Computed values

According to PBE+D3(BJ), monoclinic NbTe2 (C2/m) (at 3 GPa) has a longest distance from Te to its first shell of neighbours of 2.861 Å and a change in volume of -4.854 %.
According to RPBE, NiAs-type chromium antimonide (P6<sub>3</sub>/mmc) has a density of states within about 0.2 eV of the Fermi level of 0.500 states/eV per atom, a mean Fermi velocity of 4.982 10⁵ m/s, a spin polarisation near the Fermi level of 36.53 % and a largest spin moment on one atom of 3.261 μB. Experiment gives CrSb (P63/mmc) an ordered moment of 2.7 μB (B8_1 (NiAs type), for Cr, given as 2S, below Neel point, neutron diffraction).
According to PBEsol, ScAl<sub>3</sub>O<sub>6</sub> (Cm) (ε<sub>biax</sub> = +3.6% in the (100) plane) has an electron effective mass of 0.70 electron masses.
According to MACE-MPA-0 (machine-learned potential), WCrAlC (P6<sub>3</sub>mc) has a bulk modulus of 210 GPa.
At the PBE+U level, Bi<sub>2</sub>FeAlO<sub>6</sub> (P4/mmm) shows a density of states within about 0.2 eV of the Fermi level of 0.042 states/eV per atom and a spin polarisation near the Fermi level of 45.95 %.
At the PBE level, FeRuCo<sub>2</sub>Ni<sub>2</sub> (Pm) (+2% uniaxial strain parallel to [010]) shows a magnetic moment of 1.1 μB per atom.
At the PBE level, t-hafnium oxide (at 8 GPa) shows a volume of 11 Å³ per atom. Experiment gives HfO2 (P21/c) at ambient pressure a volume of 11.53 Å³/atom (diffraction).
At the PBEsol level, a two-dimensional structure of Ti<sub>2</sub>S<sub>3</sub>Se shows an electron affinity of 5.9 eV.
At the LDA level, NbMo2TaS8 (P-6m2) (at 1 GPa) (remark: doubtful) shows a density of states within about 0.4 eV of the Fermi level of 0.343 states/eV per atom.
At the PET-OMat-S (machine-learned potential) level, VTi<sub>2</sub>NiSi<sub>4</sub> (Pm) shows a volume of 14 Å³ per atom.
According to GLLB-SC, Ge<sub>2</sub>SSe (P2<sub>1</sub>/m) (+1.5% uniaxial strain parallel to [010]) has a theoretical smallest direct gap of 1.826 eV. When unstrained Ge2SSe (alloy, Pnma) is measured, the smallest direct gap is 1.38 eV (polarised absorption and photoreflectance).
At the PET-MAD-S 1.6 (machine-learned potential) level, GaAl2As3 (I-4m2) (+2% uniaxial strain along [001], other dimensions held) (remark: without LO-TO splitting) shows a highest zone-center phonon of 383 cm⁻¹.
At the PBE level, a sheet of ZnSeO4 shows an ionization energy of 7.9 eV.
According to PBE, InSc<sub>2</sub>N<sub>3</sub> (I4/mmm) (using the YSc<sub>2</sub>N<sub>3</sub> cell parameters) has a bulk modulus of 145 GPa.
According to MACE-MPA-0 (machine-learned potential), In<sub>2</sub>GaAl<sub>3</sub>Sb<sub>6</sub> (Cm) has a shear modulus (Hill average) of 22.05 GPa and a Young's modulus (Hill average) of 57.17 GPa.
At the MEAM (force field) level, Mg<sub>2</sub>Al<sub>5</sub> (I4/mmm) (+1.2% uniaxial strain parallel to [110]) shows an energy relative to the unstrained cell of 0.425 meV/atom and a uniaxial stress, positive in tension of 0.621 GPa.
At the GFN1-xTB (tight binding) level, a sheet of Ti2Se3S (+4.5% biaxial strain in its plane) shows a theoretical smallest direct gap of 0.348 eV.
According to r2SCAN+rVV10, W<sub>2</sub>Mo<sub>2</sub>Te<sub>5</sub>SSe<sub>2</sub> (Cm) ((100) plane strained biaxially by +2.4%, remaining dimensions unchanged) has a theoretical band gap of 0.5 eV.
According to PBE, Pd<sub>2</sub>GeSi (Pmn2<sub>1</sub>) (ε<sub>biax</sub> = +0.75% in the (001) plane) has a volume of 16 Å³ per atom.
At the PBE level, NaLaHf2O6 (P4/mmm) (at 6 GPa) shows a lattice constant a of 4.034 Å, a lattice constant c of 8.212 Å, a density of 7.640 g/cm³, a mean distance to the nearest neighbour of 2.184 Å, a shortest distance from Hf to its first shell of neighbours of 2.013 Å and a longest distance from Hf to its first shell of neighbours of 2.093 Å.
According to r2SCAN+D4, trigonal tellurium has a theoretical smallest direct gap of 0.430 eV. Measurements on Te (P3121) find a band gap of 0.33 eV (298 K).
According to PBEsol, Sr2HfTiO6 (Amm2) (+1% biaxial strain in the (001) plane) has an energy relative to the unstrained cell of 2.399 meV/atom and a mean in-plane stress, positive in tension of 3.160 GPa.
According to AM05, silicon carbide (SiC) (R-3m) (remark: without LO-TO splitting) has a highest zone-center phonon of 940 cm⁻¹. In experiments on SiC (3C (zinc blende), F-43m), the highest zone-centre phonon is 797.5 cm⁻¹ (292 K, FTIR reflectance).
At the PBE level, a two-dimensional structure of LiCuBr<sub>2</sub> (-1% in-plane uniaxial strain perpendicular to the shortest lattice vector) shows an energy relative to the unstrained cell of 0.259 meV/atom and a uniaxial stress, positive in tension of -0.162 N/m.
At the PBEsol level, WTeO<sub>6</sub> (P4/mbm) shows a lattice constant a of 5.258 Å, a lattice constant c of 7.601 Å, a density of 6.439 g/cm³ and a mean distance to the nearest neighbour of 1.906 Å.
According to PBE, CsBiF6 (R-3) (remark: doubtful: the differences between the cells may be largely numerical noise or rounding) has an electron effective mass of 1.34 electron masses.
According to PBEsol, Ag<sub>2</sub>NiSn (Pmm2) has a density of states within about 0.2 eV of the Fermi level of 0.481 states/eV per atom.
At the PET-MAD-S 1.6 (machine-learned potential) level, Li<sub>2</sub>ScTa (Pmm2) (+1.5% uniaxial strain parallel to [100]) shows an energy relative to the unstrained cell of 1.468 meV/atom and a uniaxial stress, positive in tension of 1.590 GPa.
At the r2SCAN level, Mg3CdZn2S6 (Pm) shows an electron effective mass of 0.23 electron masses.
At the RPBE level, a two-dimensional structure of Y<sub>2</sub>Sb<sub>4</sub>Te<sub>9</sub> (using the Bi<sub>2</sub>Sb<sub>4</sub>Te<sub>9</sub> cell parameters) shows an ionization energy of 5.0 eV.
According to PBEsol, rubidium hexachloroplumbate (Rb<sub>2</sub>PbCl<sub>6</sub>) (Fm-3m) has a Poisson's ratio (Hill average) of 0.286, a longitudinal speed of sound in a polycrystal of 2.419 km/s, a transverse speed of sound in a polycrystal of 1.324 km/s and an elastic Debye temperature of 142.4 K.
At the PBEsol level, cesium hexabromoplatinate (Cs<sub>2</sub>PtBr<sub>6</sub>) (Fm-3m) shows an electron effective mass of 0.50 electron masses.